First-principles data

DFT (PBEsol) run on Ge₄IrPd₂ [P-1], +2% [001] uniaxial strain (remark: doubtful: it relaxed to a cell whose proportions differ from the given one's by over 8%) finished: calculated Eg = 0.00 eV
r2SCAN meta-GGA run on As₂Ge [Pa-3] finished: calculated Eg = 0.00 eV [experiment: As2Ge (orthorhombic As2Ge type, Pbam): band gap = 1.06 eV]
HISS run on C₆H₈S₄ [P1], at 4 GPa finished: calculated Eg = 3.34 eV
OFR2 run on GaSe₂Y₃ [Immm], at 1.5 GPa finished: calculated Eg = 0.00 eV
SG4 run on Se₄SnW [P2/m] finished: calculated Eg = 0.00 eV
r²SCAN+rVV10 run on Mo₂S₂SeTe [P3m1], -1% (0001) biaxial strain finished: calculated Eg = 0.72 eV
HSE06 hybrid DFT run on Al₅Mn₂Mo [I4/mmm], -4.5% [100] uniaxial strain finished: calculated Eg = 0.00 eV
B3PW91 run on C₁₈H₁₈Cl₂N₂O₂ [P-1], -3% (010) biaxial strain finished: calculated Eg = 4.24 eV
GLLB-SC run on C₃Y₄ [I-43d], at 3 GPa finished: calculated Eg = 1.30 eV
MS-B86bl run on TaNbPdSe6 [Cm] finished: calculated Eg = 0.00 eV
HSE06 hybrid DFT run on In6AlSb7 [R3m], -0.75% uniaxial strain along [1-100] finished: calculated Eg = 0.48 eV
DD-RSH-CAM run on ZrP2O6Cl2 [P-3m1] finished: calculated Eg = 7.54 eV
DD-RSH-CAM run on Al₄As₄GaSb [Imm2] finished: calculated Eg = 1.49 eV
SG4 run on ordered Si₀.₅Sn₀.₅ [P-3m1], +1% [11-20] uniaxial strain (remark: doubtful: the gap is so narrow that the bands may be crossed or inverted) finished: calculated Eg = 0.07 eV
optB88-vdW run on In₄Ni [Im-3m] finished: calculated Eg = 0.00 eV
r²SCAN+SOC run on Na2ThSb2 [P-3m1], +1.5% shear strain between [1-100] and [11-20] finished: calculated Eg = 1.00 eV
HSE06 hybrid DFT run on ordered Hf₂Te₀.₅S₀.₅ [P-6m2], ordered P-6m2 structure with 50% unlike-atom pairs finished: calculated Eg = 0.00 eV
HSE06+D3 run on ε-I₄Te (remark: doubtful: the step to a band edge, which was taken from another method's bands, may not hold here) finished: calculated Eg = 2.51 eV
HSE06 hybrid DFT run on Ba2BiTaO6 [C2/m], +0.75% uniaxial strain along [001] finished: calculated Eg = 3.49 eV [experiment: Ba2BiTaO6 (R-3): band gap = 3.2 eV (film, 40 nm, optical absorption)]
DD-RSH-CAM run on CsF₆Os [R-3m], uniaxially strained by +1% along [1-100], zero transverse strain finished: calculated Eg = 8.20 eV
HSE12s run on C₂H₁₂Ga₂N₂ [P2₁/c], at 0.5 GPa finished: calculated Eg = 6.08 eV
rev-vdW-DF2 run on HfNbSe₂Te₂ [C2/m], -0.5% (100) biaxial strain finished: calculated Eg = 0.00 eV
HSE06 hybrid DFT run on AsCaPt₂ [I-42d], in the BaPt₂As lattice finished: calculated Eg = 0.00 eV
HSE06 hybrid DFT run on MnN₂Se₂ [P-3m1], -3% (0001) biaxial strain finished: calculated Eg = 0.00 eV